ordered Zr0.4Ti0.6N (R-3m, #166), O substituting for N (O_{N}) (next to 6 Ti), 20% O
functional: DFT (PBEsol)
lattice constant a: 3.088 Å
lattice constant c: 37.70 Å
mean distance from the doped site to its 6 nearest neighbours: 2.209 Å
change in volume per atom: 0.828 %

C2NbSi (P63mc, #186), Sc substituting for Nb (Sc_{Nb}), 1 in 8
functional: DFT-LDA
lattice constant a: 3.174 Å
lattice constant c: 10.95 Å
mean distance from the doped site to its 4 nearest neighbours: 2.127 Å
change in volume per atom: 0.564 %

Ta3AlC2 (P63/mmc)
functional: DFT (PBE)
lattice constant a: 3.100 Å
lattice constant c: 19.26 Å
experiment: a = 3.09, c = 19.135 Å (293 K, diffraction)

Mo2SeTe3 (Pmm2), Bi substituting for Mo (site 1 of 4), 12.5% Bi
functional: rev-vdW-DF2
lattice constant a: 3.475 Å
lattice constant b: 13.92 Å
lattice constant c: 6.275 Å
mean distance from the doped site to its 6 nearest neighbours: 2.984 Å
change in volume per atom: 4.615 %

B2 AuLu (Pm-3m, #221)
functional: DFT (r2SCAN)
lattice constant a: 3.508 Å
density: 14.30 g/cm³
mean distance to the nearest neighbour: 3.038 Å
shortest distance between two atoms: 3.038 Å
experiment: a = 3.495 Å (diffraction)

Au, (111) surface slab, about 9 Å thick
functional: DFT (PBE)
lattice constant a: 4.665 Å
mean distance to the nearest neighbour: 2.765 Å
height between the outermost atoms: 6.965 Å

Heusler MnFe2Al (Fm-3m), Mo substituting for Fe, 1 in 16
functional: DFT (PBEsol)
remark: not the ground state
lattice constant a: 5.636 Å
mean distance from the doped site to its 8 nearest neighbours: 2.493 Å
change in volume per atom: 1.952 %

Ga2InN3 (P3m1, #156), Ge substituting for Ga (Ge_{Ga}) (site 4 of 4), 25% Ge
functional: DFT (PBEsol)
lattice constant a: 3.312 Å
lattice constant c: 16.28 Å
mean distance from the doped site to its 4 nearest neighbours: 1.968 Å
change in volume per atom: 1.529 %

ordered Ga0.75Al0.25P (P-4m2, #115), Sb substituting for P (Sb_{P}) (next to 4 Ga), 1 in 16
functional: DFT (r2SCAN)
lattice constant a: 3.894 Å
lattice constant c: 10.98 Å
mean distance from the doped site to its 4 nearest neighbours: 2.554 Å
change in volume per atom: 2.269 %

ordered Ga0.5Al1.5O3 (R3, #146), In substituting for Ga (In_{Ga}), 1 in 4
functional: DFT (PBEsol)
lattice constant a: 4.868 Å
lattice constant c: 13.18 Å
mean distance from the doped site to its 6 nearest neighbours: 2.133 Å
change in volume per atom: 1.920 %

Al2InN4Sc (R3m, #160)
functional: DFT (PBEsol)
lattice constant a: 3.057 Å
lattice constant c: 29.98 Å

AlAs2Ga3N2 (P3m1, #156), Sn substituting for Al (Sn_{Al}), 1 in 4
functional: DFT (PBE)
lattice constant a: 3.668 Å
lattice constant c: 12.17 Å
mean distance from the doped site to its nearest neighbour: 2.142 Å
change in volume per atom: 2.724 %